Simulation summary

In experiments on AuTi (Pm-3m), the volume is 17.23 Å³/atom (diffraction). rMS-RPBEl gives B19 AuTi martensite (remark: doubtful) an atomic volume of 17 Å³ per atom.
In experiments on IrGe (Pnma), the volume is 15.37 Å³/atom (diffraction). MACE-MPA-0 (machine-learned potential) gives IrGe (space group No. 62) an atomic volume of 16 Å³ per atom.
HSE06 gives LiNbFePb (space group F-43m) an atomic volume of 15 Å³ per atom.
PET-OMAD-S (machine-learned potential) gives AgHf₂N (space group No. 194) an atomic volume of 16 Å³ per atom.
GGA-PBEsol predicts that BiPdCs₂Sb (space group No. 12) (superlattice with 2/2 periodicity) (remark: doubtful: differences from other cells or methods may come from unequal k-meshes, smearings or other settings) has an atomic volume of 38 Å³ per atom.
GGA-PBEsol predicts that Ta2Rh2Cu2Ni3Pt3 (space group R3m) (2 + 2 superlattice) has an atomic volume of 14 Å³ per atom.
SevenNet-l3i5 (machine-learned potential) predicts that Ti2Co3Ir3 (space group R-3m) (1 + 1 superlattice) has an atomic volume of 13 Å³ per atom.
PET-MAD-S 1.6 (machine-learned potential) gives MoWO6 (space group P3) (2 + 2 superlattice) an atomic volume of 12 Å³ per atom.
When WC (P-6m2) is measured, the volume is 10.38 Å³/atom (300 K, diffraction). r²SCAN predicts that hexagonal WC (space group P-6m2) has an atomic volume of 10 Å³ per atom.
MACE-MPA-0 (machine-learned potential) gives BaSrO4 (space group P-1) (2 + 2 superlattice) an atomic volume of 16 Å³ per atom.
GGA-PBEsol predicts that CaSrNa₂Sb₂ (space group No. 115) (superlattice with 3/3 periodicity) has an atomic volume of 34 Å³ per atom.
r²SCAN gives Mg2La3Ga (space group Cmmm) an atomic volume of 30 Å³ per atom.
Experiment gives AgGaO2 (Pna21) a volume of 13.59 Å³/atom (293 K, diffraction). r²SCAN gives α-AgGaO2 (space group R-3m) an atomic volume of 12 Å³ per atom.
r²SCAN gives Al₂AuKO₄ (space group No. 164) (superlattice with 2/2 periodicity) an atomic volume of 11 Å³ per atom.
GGA-PBEsol predicts that AlCdZnRh₄Ti (space group No. 123) (superlattice with 1/1 periodicity) has an atomic volume of 14 Å³ per atom.
GGA-PBEsol gives Zr4RhCu (space group Cmmm) an atomic volume of 19 Å³ per atom.